| Crystal | Symmetry | Case | measured | Method | Remark | E_vac − EF [eV] |
|---|---|---|---|---|---|---|
| AlCo2Fe | P4/mmm | (110) slab, thickness t = 8.1 Å | - | DFT-PBEsol | - | 4.7 |
| AsBrZn2 | R3m | sheet, 3-layer slab | - | PBE+D3(BJ) | doubtful | 3.9 |
| Co2Fe | P-3m1 | (0001) slab, thickness t = 18.5 Å | - | DFT-PBE | - | 5.0 |
| InAs | - | (110) film, about 11 Å thick, with N for the outermost As | - | DFT-PBE | - | 4.6 |
| bcc elemental iron | Im-3m | (001) slab, thickness t = 11.3 Å | work function 4.67 eV ((001) face) | DFT-PBE | - | 3.9 |
| Bi2Ca | Cmcm | (001) slab, thickness t = 4.5 Å | - | r2SCAN+rVV10 | - | 4.0 |
| CdMg5 | C2/m | (010) slab, thickness t = 4.8 Å | - | DFT-PBE | - | 3.5 |
| YInN2 | I41/amd | (001) surface, 4.7 Å film | - | rVV10 | - | 4.0 |
| AlB2-type hafnium diboride | P6/mmm | (11-20) slab, thickness t = 4.7 Å | HfB2 (P6/mmm): work function 3.85 eV | DFT-PBEsol | - | 4.3 |
| InTl | R-3m | (11-20) slab, thickness t = 8.7 Å | - | DFT-PBE | - | 3.6 |
| Fe3Ni2 | I4/mmm | (110) surface, 3.5 Å film | - | DFT-r2SCAN | - | 4.5 |
| CsCl-type iron monoaluminide | - | (110) slab, thickness t = 10.2 Å | - | DFT-PBE | - | 4.6 |
| B2NbTi | Amm2 | (010) slab, thickness t = 4.9 Å | - | DFT (LDA) | - | 3.8 |
| Mo2W | Fmmm | (001) slab, thickness t = 20.0 Å | - | optB86b-vdW | - | 4.7 |
| BiGeSbTe4 | - | Sn substitutional on Sb (Sn_Sb) in a sheet, 1/4 substitution | - | DFT-PBEsol | doubtful | 5.1 |
| C2CrTi | R-3m | (11-20) slab, thickness t = 4.4 Å | - | DFT-PBEsol | doubtful | 4.3 |
| NaFeAs (sodium iron arsenide) | - | (100) film, ≈14-Å-thick layer, indices in the ordered crystal's lattice basis | - | r2SCAN+rVV10 | doubtful: the cells may be in different spin or electronic states, so their differences needn't come from the stated change | 3.3 |
| SiC (carborundum) | P63/mmc | (10-10) slab, thickness t = 7.4 Å | SiC (phase not stated): work function 3.5 eV (effective Richardson value, thermionic emission) | PBE+D3 | - | 6.0 |
| Rh | - | (11-20) film, about 8 Å thick, with Co for the outermost Rh | - | DFT-PBE | - | 4.5 |
| TaW | Pm-3m | (110) slab, thickness t = 9.2 Å | - | DFT-PBE | - | 4.8 |
| MnP-type palladium monogermanide | Pnma | (010) slab, thickness t = 3.6 Å | - | r2SCAN+rVV10 | - | 4.9 |
| CoNiSi2 | - | (010) film, about 12 Å thick (on the ordered crystal's own axes), with Ir for the outermost Co | - | PW91 | - | 4.1 |
| NiPtSi2 | Pmc21 | (010) slab, thickness t = 11.7 Å | - | DFT-PBE | - | 4.7 |
| rutile molybdenum(IV) oxide | - | (100) slab, thickness t = 7.0 Å | MoO2 (P21/c): work function 5.9 eV (photoemission spectroscopy) | DFT (LDA) | doubtful | 4.8 |